## Ca$_3$LaSe$_4$ (Cmmm), uniaxially strained by -0.75% along [010]
r2SCAN-L results
calculated band gap: 0.0 eV

## ThCr2Si2-type As$_2$BaPd$_2$, at p = 3 GPa
DFT-LDA results
calculated band gap: 0.0 eV
experiment: As2BaPd2 (I4/mmm) at ambient pressure: band gap 0 eV (a metal, no gap)

## Ga$_5$PtRu$_4$ (P4/mmm)
HSE results
calculated band gap: 0.0 eV

## AgAl$_4$Cu$_2$ (R-3m), at p = 8 GPa
r²SCAN results
calculated band gap: 0.0 eV

## Cd$_5$FeY (P4/mmm), -0.8% equibiaxial strain in (110)
PBEsol+DMFT results
remark: not the ground state
calculated band gap: 0.0 eV

## CaPPd (P6$_3$/mmc)
SCAN results
calculated band gap: 0.0 eV

## C$_{20}$H$_{14}$N$_2$ (P-1)
DD-RSH-CAM results
calculated band gap: 3.9 eV

## Al4As3Sb (R3m), +2% uniaxial strain along [0001], other dimensions held
HSEsol results
calculated band gap: 1.1 eV